Calculated properties

Q: What does GGA-PBEsol give for Au₅CuBi₄ in No. 79?
A: The atomic volume is 22.0 Å³ per atom.

Task: estimate the r²SCAN result for Ga₂AlAsTe₃ in No. 8.
Answer: atomic volume 28.9 Å³ per atom

Q: What does GGA-PBEsol give for SrCaAg in No. 107?
A: The atomic volume is 32.4 Å³ per atom.

Task: estimate the PET-OMat-S (machine-learned potential) result for tungsten diphosphide in No. 12.
Answer: atomic volume 14.9 Å³ per atom
Experimentally, WP2 (C2/m) has a volume of 14.60 Å³/atom (diffraction).